Simulation summary

## Ru3CoNi2Si4 (P2/m, no. 10)
r2SCAN results
remark: doubtful: the cell and its end members may not have kept one structure
energy relative to the composition-weighted average of NiCo2Si2 and NiRu2Si2 in their Pmma forms: -24.66 meV per atom

## Cd5STe4(11-20) slab (R3m, no. 160), 9.0 Å film
HSEsol results
electron affinity (EA): 3.9 eV

## InAl (Pmma, no. 51)
r2SCAN results
near-Fermi-level density of states (DOS, window half-width ≈ 0.4 eV): 0.421 states/eV per atom
enthalpy of mixing ΔH_mix with respect to pure P63/mmc aluminum and P63/mmc indium: 195.6 meV per atom

## Au6Sr2Ba(10-10) slab (P6/mmm, no. 191), 14.2 Å film
N12 results
work function Φ: 3.3 eV

## CoFeLa2CGe2(010) slab (Cm, no. 8), 6.0 Å film
PBEsol results
work function Φ: 3.5 eV

## AgZnPO4 (I-4)
r²SCANh results
calculated largest gap near EF: 3.357 eV
calculated HOMO-LUMO gap: 3.357 eV

## Pd5Au (C2/m)
r2SCAN results
calculated Eg: 0.0 eV

## WGe2 (Pnma, no. 62)
PBEsol results
near-Fermi-level density of states (DOS, window half-width ≈ 0.4 eV): 0.140 states/eV per atom

## InCu3 (C2/m, no. 12), Al_In, 1 in 8
HSE06 results
substitutional energy: -0.5 eV

## Ga3InSe4, V_Se× (site 2 of 4) in a sheet, 32-atom cell
r2SCAN results
remark: doubtful
electron affinity (EA): 4.6 eV

## Sr3GeO5 (I4/mcm, no. 140), Sn_Ge, 1 in 4
HSE06 results
remark: doubtful: it includes the strain energy of another functional's geometry
substitutional energy: 2.4 eV

## GaInCo4Y4 (C2, no. 5)
PBEsol results
near-Fermi-level density of states (DOS, window half-width ≈ 0.4 eV): 0.837 states/eV per atom
spin polarization near EF: -5.84 %
GH: 38.96 GPa
Hill Young's modulus EH: 103.3 GPa
frequency of the highest optical mode at Γ in the computed cell: 252.9 cm^-1
maximum local spin moment: 0.331 Bohr magnetons

## Ga2ScY5O2 (Amm2, no. 38)
HSEsol+SOC results
remark: doubtful: it includes the strain energy of another functional's geometry
energy relative to the composition-weighted average of Y3GaO and Sc3GaO in their Cmcm forms: 9.568 meV per atom

## Sn3Ge7Si6 (R3m), neutral Si-on-Ge antisite (site 4 of 7), 48-atom cell, from the pure elements
LDA results
remark: doubtful: it includes the strain energy of another functional's geometry
E_form: 0.1 eV

## CuAu14Ge (Amm2, no. 38), V_Au× (site 4 of 7), 32-atom cell
HSE06 results
near-Fermi-level density of states (DOS, window half-width ≈ 0.4 eV): 0.277 states/eV per atom

## Ba3GeO5 (P-43m, no. 215), Na_Ba, 1 in 12
r²SCANh results
calculated largest gap near EF: 3.606 eV
calculated HOMO-LUMO gap: 0.000 eV
net μ_spin per cell: 1 Bohr magnetons
maximum local spin moment: 0.268 Bohr magnetons

## Ag2Au (I4/mmm, no. 139), Pt_Ag, 1 in 18
PBEsol results
remark: doubtful
substitutional energy: -0.1 eV

## ZnCd5S5Te (Cm, no. 8), As_S (site 3 of 5), 1 in 15
HSE06 results
calculated largest gap near EF: 1.250 eV
calculated HOMO-LUMO gap: 0.000 eV

## SrHN(001) slab (Cmcm, no. 63), 16.3 Å film
r2SCAN results
calculated smallest direct gap: 1.812 eV

## A15 AuV3, Y_Au, 1 in 8
PBEsol+DMFT results
largest paramagnetic-state d-shell local moment at long times: 0.501 Bohr magnetons
maximum equal-time d-shell moment: 2.015 Bohr magnetons

## Cu3NiCo2(11-20) slab (P3m1, no. 156), 7.4 Å film
PBEsol results
work function Φ: 4.5 eV

## PtLi2O3 (C2/m, no. 12), Pb_Li (site 1 of 3), 1 in 12
r2SCAN results
a: 5.338 Å
cell parameter along the b axis: 9.174 Å
unit-cell parameter c: 5.281 Å
average nearest-neighbor distance at the 6-coordinate dopant site: 2.367 Å
change in average atomic volume: 8.402 %

## PtCoRuV (Pmmm, no. 47), Va_Pt×, 32-atom cell
r²SCAN+SOC results
near-Fermi-level density of states (DOS, window half-width ≈ 0.4 eV): 0.842 states/eV per atom

## TeAsCl (P63mc, no. 186)
HSE06+D3(BJ) results
conduction-band effective mass: 0.21 m₀

## Co3Mn2Si (Cmmm, no. 65)
r2SCAN results
near-Fermi-level density of states (DOS, window half-width ≈ 0.4 eV): 0.573 states/eV per atom
spin polarization near EF: 46.15 %
maximum local spin moment: 3.364 Bohr magnetons

## AlIn2AsSb2(100) slab (I-4m2, no. 119), 8.8 Å film
r2SCAN results
electron affinity (EA): 3.8 eV

## Sr2SnO4 (P42/ncm)
LC-ωPBE results
calculated largest gap near EF: 10.09 eV
calculated HOMO-LUMO gap: 10.09 eV
experimental value: Sr2SnO4 (Cmce): optical gap 4.6 eV (roughly, at an unstated temperature, by optical absorption)

## Al3InPd4La2 (C222, no. 21), In_La×, 30-atom cell, from the pure elements
PBEsol results
E_form: 2.3 eV

## Cu2Pd (I4/mmm, no. 139), Cu_Pd×, 27-atom cell
HSE06 results
near-Fermi-level density of states (DOS, window half-width ≈ 0.4 eV): 0.196 states/eV per atom

## NiLaSiN (P4/nmm, no. 129)
SevenNet-l3i5 (machine-learned potential) results
lowest q = 0 optical phonon frequency ν_opt (minus sign if imaginary): 70.82 cm^-1

## AlZn2Au2, (010)-oriented film, about 14 Å thick (on the ordered crystal's own axes), with Ni for the outermost Au
PBEsol results
remark: doubtful: the cells may differ in a second way, such as a distortion that only some of them made, so their differences needn't come from the stated change
work function Φ: 4.6 eV

## PtSn2TiS8 (P2/m, no. 10), S_Sn× (site 1 of 2), 24-atom cell, from the pure elements
rev-vdW-DF2 results
remark: doubtful: it includes the strain energy of another functional's geometry
E_form: 2.1 eV